Calculated properties

PET-OMat-S (machine-learned potential) gives Al_Sn (site 1 of 2) in Ge3Sn2SiN8 (space group Pm) (site fraction 1/4) a substitution energy of -2.88 eV.
PET-MAD-S 1.6 (machine-learned potential) predicts that Sn substituting for Si (next to 1 Mo, 5 Si, 2 V and 2 W) in V2WMoSi8 (space group P2/m) (1 in 16) has a substitution energy of 2.30 eV.
HSE06 gives NaNpCO5 (space group Pmn2_1) a calculated band gap of 3.95 eV.
PET-OMat-S (machine-learned potential) predicts that neutral v_V in VWCr2 (space group Fm-3m) (32-atom supercell, elemental reference states) has a defect formation energy of 4.18 eV.
WC gives Zn_Bi in mullite-type Bi2Al4O9 (site fraction 1/4) (remark: doubtful: it includes the strain energy of another functional's geometry) a substitution energy of 1.68 eV.
HISS predicts that the FrRbMnF6(110) surface (space group F-43m) (9.4-Å-thick slab) has an electron affinity of 3.87 eV.
HSEsol+SOC predicts that the TaNb2C2(11-20) surface (space group R-3m) (7.8-Å-thick slab) has a work function of 3.37 eV.
MACE-MPA-0 (machine-learned potential) gives Hf_Ti in TiAu2 (space group I4/mmm) (site fraction 1/9) a substitution energy of -0.37 eV.
r²SCAN predicts that NiAl2Ru2 (space group P4/m) has a density of states within about 0.4 eV of the Fermi level of 0.573 states/eV per atom.
r²SCAN gives the (11-20) surface of Hf3Co2NiSi3 (space group P3m1) (3.9 Å film) a density of states within about 0.2 eV of the Fermi level of 0.636 states/eV per atom.
r²SCAN predicts that TaMo (space group I4/mmm) has a lattice constant a of 4.540 Å and a lattice constant c of 12.95 Å.
HSE06 predicts that Ru substituting for Ge in post-perovskite MgGeO3 (space group Cmcm) (1 in 6) has a calculated widest gap near the Fermi level of 2.466 eV, a calculated gap between filled and empty levels of 2.466 eV and a net spin moment of the cell of 2 μB. Measurements on undoped MgGeO3 (Pbca) find an optical gap of 5.68 eV (polycrystal, 295 K, diffuse reflectance).
HSE06 gives the Sc2RuZn4(100) surface (space group P4/nmm) (10.0-Å-thick slab) a calculated band gap of 0.00 eV.
HSE06 gives Sb_Mg in rubidium magnesium trichloride (RbMgCl3) (space group Pm-3m) (site fraction 1/7) (remark: doubtful: it includes the strain energy of another functional's geometry) a substitution energy of 6.07 eV.
optPBE-vdW predicts that Pt substituting for Ir in IrRhCoAl3 (space group P4mm) (1 in 4) has a density of states within about 0.4 eV of the Fermi level of 0.373 states/eV per atom, a spin polarisation near the Fermi level of 11.17 %, a net spin moment of the cell of 1.639 μB and a largest spin moment on one atom of 0.504 μB.
BLYP predicts that the (11-20) face of tungsten diboride (WB2) (space group R-3m) (9.0-Å-thick slab) has a calculated band gap of 0.00 eV. Experimentally, bulk WB2 (P63/mmc) has a band gap of 0 eV (metallic, no gap).
TM gives ZrTiSe4 (space group P2/m) a density of states within about 0.4 eV of the Fermi level of 0.231 states/eV per atom.
HSE06 gives the (10-10) surface of Mg3Y3CuZn2 (space group P-62m) (6.4 Å film) a density of states within about 0.2 eV of the Fermi level of 0.806 states/eV per atom.
r²SCAN gives FeCo8 (space group I4/mmm) (remark: doubtful: it includes the strain energy of another functional's geometry) an energy of formation of -0.02 eV/atom.
PBEsol+DMFT gives hexagonal Fe3Sn a largest lasting moment of a d shell in the paramagnet of 1.887 μB and a largest instantaneous moment of a d shell of 2.383 μB.
TPSS gives neutral Rh_Ru in RuRh2Al3 (space group P4/mmm) (24-atom supercell, elemental reference states) (remark: doubtful: it includes the strain energy of another functional's geometry) a defect formation energy of -0.98 eV.
r2SCAN+D3(BJ) predicts that an isolated sheet of ZrSnSSe3 (space group Pm) (number of layers: 1) has a hole mass (harmonic mean over directions) of 0.298 m_e.
PBEsol predicts that neutral V_Mg (6-fold site) in MgZn2-type BaMg2 (Ba-rich limit, 36-atom supercell) has a defect formation energy of 0.84 eV.
PBEsol gives the Mn3Fe4(110) surface (space group C2/m) (11.4-Å-thick slab) (remark: doubtful) a surface energy of 3.18 J/m2.
PBEsol predicts that Ge_In (next to 4 P) in In4NP3 (space group Amm2) (site fraction 1/16) has a substitution energy of -0.49 eV.
r2SCAN+rVV10 predicts that an isolated sheet of BaPb2C2O6F2 (space group R-3m) (thickness of 3 layers) has a cleavage energy of 0.51 J/m2.
LDA predicts that Ga2Al3 (space group R-3m) has a density of states within about 0.4 eV of the Fermi level of 0.376 states/eV per atom.
PBEsol gives a slab model of the (001) surface of AuIn (around 13 angstroms thick, outermost indium swapped out for palladium) a work function of 4.76 eV.
r2SCAN+D4 predicts that Br_S (site 1 of 3) in wurtzite-stannite CZSiS (site fraction 1/16) has a net spin moment of the cell of 1 μB and a largest spin moment on one atom of 0.274 μB.
PBEsol+DMFT gives Fe_Ru in TiTa3RuCo7 (space group R3m) (site fraction 1/4) a largest lasting moment of a d shell in the paramagnet of 0.567 μB and a largest instantaneous moment of a d shell of 1.878 μB.
r2SCAN+SOC predicts that Te_Se (next to 4 Zn) in CdZn7S6Se2 (space group P1) (site fraction 1/4) (remark: doubtful: it includes the strain energy of another functional's geometry) has a substitution energy of 0.94 eV.
PET-MAD-S 1.6 (machine-learned potential) gives the CaMg3(10-11) surface (space group P6_3/mmc) (11.8-Å-thick slab) a surface energy of 0.70 J/m2.